Calculated properties

ScPd2Ga (Fm-3m, cubic) by DFT-LDA → average volume per atom 15 Å³/atom [observed: volume 15.97 Å³/atom (diffraction)]
Mg3HgSe4 (P-43m) by PET-OMat-S+D3(BJ) (machine-learned potential) (remark: without LO-TO splitting) → highest-frequency Γ mode without LO–TO splitting 301 cm^-1
NbRuSi (F-43m, cubic), on the lattice of VRuSi by DFT (PBEsol) → DOS within ~0.2 eV of E_F 1.047 states/eV per atom, mean Fermi speed 3.672 10⁵ m/s
KS3Br (R3m, rhombohedral) by DFT (PBE) (remark: doubtful) → harmonic average of the effective mass of holes over crystal directions 3.271 m0